PBE0 predicts that CdZn2S3 in I-4m2 (+2.25% biaxial strain in the (001) plane, other dimensions held) has a computed direct gap Eg,dir of 3.291 eV. WC predicts that Cs3AuCl2 in No. 139 has a harmonic average of the effective mass of holes over crystal directions of 0.794 m_e. LAK gives Ta2Ru3VN6 in No. 187 a ΔEf of -0.10 eV/atom. HISS gives wurtzite beryllia in No. 186 (+2% uniaxial deformation along [1-100], cell otherwise fixed) a computed direct gap Eg,dir of 10.59 eV. In experiments on unstrained BeO (wurtzite, P63mc), the band gap is 10.6 eV. GGA-PBEsol predicts that MoNb6Pd in No. 139 has a mean atomic volume of 16.9 A^3/atom. GGA-PBEsol gives NbGa3 in No. 139 (ε_[001] = +1.6%, uniaxial) (remark: without LO-TO splitting) a top zone-centre optical mode of 252 cm-1. GGA-PBEsol predicts that ordered AgGaS0.5Te1.5 in No. 5 (at p = 1.5 GPa) has a computed direct gap Eg,dir of 0.489 eV. r²SCAN gives Zr2ZnN in R-3m a mean atomic volume of 16.1 A^3/atom. r2SCAN0 gives NaY2AgSe4 in No. 10 (ε_[010] = -2%, uniaxial) a computed direct gap Eg,dir of 3.700 eV, an energy relative to the unstrained structure of 2.947 meV per atom and a uniaxial tensile stress (negative in compression) of -1.849 GPa. GGA-PBEsol gives TiMoN2 in No. 58 (remark: without LO-TO splitting) a top zone-centre optical mode of 647 cm-1. HSE predicts that ordered Mg0.2Cd0.8O in No. 87 (under biaxial strain of -1% in the (100) plane) has a lowest optical-branch frequency at the BZ center (negative for an imaginary mode) of 108.8 cm-1. GGA-PBEsol gives Ag2CdGeTe4 in No. 82 a ΔEf of -0.11 eV/atom. r²SCAN predicts that AsNO in No. 9 has an orientationally averaged electronic relative permittivity εr,∞ of 3.717 and a directionally averaged long-wavelength refractive index of 1.928. GGA-PBEsol predicts that manganese mononitride in No. 189 has a ΔEf of -0.21 eV/atom. HSE predicts that TiPdAu in No. 107 (under biaxial strain of -1% in the (110) plane) (remark: without LO-TO splitting) has a top zone-centre optical mode of 225 cm-1. GGA-PBEsol predicts that ZrTaNb2 in No. 225 has a single-crystal elastic constant C44 of 25.02 GPa, a directionally averaged bare plasma frequency of 7.946 eV, a direction-averaged resistivity scaling figure of merit (ρ0λ) of 4.219 10⁻¹⁶ Ω m², a Poisson's ratio (Voigt–Reuss–Hill average) of 0.410, a polycrystalline longitudinal elastic wave velocity vl of 4.432 km s⁻¹ and a speed of sound (shear waves, polycrystal) of 1.731 km s⁻¹. r²SCAN gives Ta3In in Pm-3n (at 6 GPa) (remark: without LO-TO splitting) a top zone-centre optical mode of 223 cm-1. r²SCAN gives CaBi2ZrO6 in R3 a total (electronic + ionic) dielectric constant of 31.5. r²SCAN gives InGaPSb in Pmm2 a lowest optical-branch frequency at the BZ center (negative for an imaginary mode) of 33.58 cm-1. r²SCAN predicts that ZrC in P6/mmm has a density of 6.258 g cm⁻³, a mean nearest-neighbor separation of 2.349 angstrom, a cell length a of 5.246 angstrom, a c-axis length of 3.447 angstrom and an average C-site bond length (5 nearest neighbors) of 2.360 angstrom. Experimentally, ZrC (fcc, Fm-3m) has a density of 6.56 g/cm³. r2SCAN+D3(BJ) gives LiC2HO2 in No. 2 (ε_[100] = +3%, uniaxial) an orientationally averaged electronic relative permittivity εr,∞ of 2.626 and a directionally averaged long-wavelength refractive index of 1.621. GGA-PBEsol predicts that ordered Cd0.8Hg0.2Se0.2Te0.8 in No. 119 has a ΔEf of -0.36 eV/atom. SevenNet-l3i5 (machine-learned potential) gives YNiSi in No. 187 (remark: doubtful: it relaxed to a cell whose proportions differ from the given one's by over 8%; without LO-TO splitting) a top zone-centre optical mode of 341 cm-1. r²SCAN gives W3Fe5 in No. 123 (at p = 3 GPa) a ΔV/V of -1.228 %.